Calculated properties

[hybrid DFT (HSE06)] rutile magnesium fluoride, -2% uniaxial strain along [001]: calculated minimum direct band gap = 9.432 eV [measured: unstrained MgF2 (P42/mnm): optical gap = 11.8 eV (single crystal)]
[GW (G₀W₀@PBE)] B3 zinc(II) oxide, +2% uniaxial strain along [001], other dimensions held: calculated minimum direct band gap = 1.732 eV [measured: unstrained ZnO (zinc blende, F-43m): band gap = 3.27 eV]
[HSE06@PBE] 3C-silicon carbide: calculated minimum direct band gap = 5.762 eV [measured: smallest direct gap = 6.0 eV (cubic, 300 K)]
[DFT (PBEsol)] BN (F-43m): calculated minimum direct band gap = 8.790 eV [measured: BN (hexagonal (h-BN), P63/mmc): smallest direct gap = 6.4 eV (film, 300 K, photocurrent spectroscopy)]